Simulation summary

| Crystal | Symmetry | Functional | Volume [Å³ per atom] | observed |
|---|---|---|---|---|
| BaSc<sub>4</sub>Au<sub>3</sub>In | No. 129 | r²SCAN | 24.4 | - |
| L12 TiIr<sub>3</sub> | - | GGA-PBE | 14.5 | volume = 14.36 Å³/atom (diffraction) |
| TiS<sub>3</sub> | No. 11 | vdW-DF-cx | 18.0 | volume = 18.12 Å³/atom (293 K, diffraction) |
| Y<sub>2</sub>Ni<sub>2</sub>In | No. 65 | r²SCAN | 20.3 | - |
| TlGaSe<sub>2</sub> | No. 119 | HSE06+D3 | 25.0 | TlGaSe2 (I4/mcm): volume = 26.01 Å³/atom (diffraction) |
| Hf<sub>2</sub>Te | No. 12 | r²SCAN | 24.1 | - |
| Cu3Te2 | P4/nmm | r²SCAN | 20.1 | - |
| KLu4Au5 | P4/mmm | r2SCAN+rVV10 | 22.6 | - |
| ZrTcP | No. 189 | r²SCAN | 15.4 | - |
| Ca<sub>5</sub>Pt<sub>2</sub> | No. 15 | r²SCAN | 29.0 | - |
| Re<sub>47</sub>Sn | No. 189 | GGA-PBEsol | 14.6 | - |
| ReAlSi | No. 123 | r²SCAN | 13.4 | - |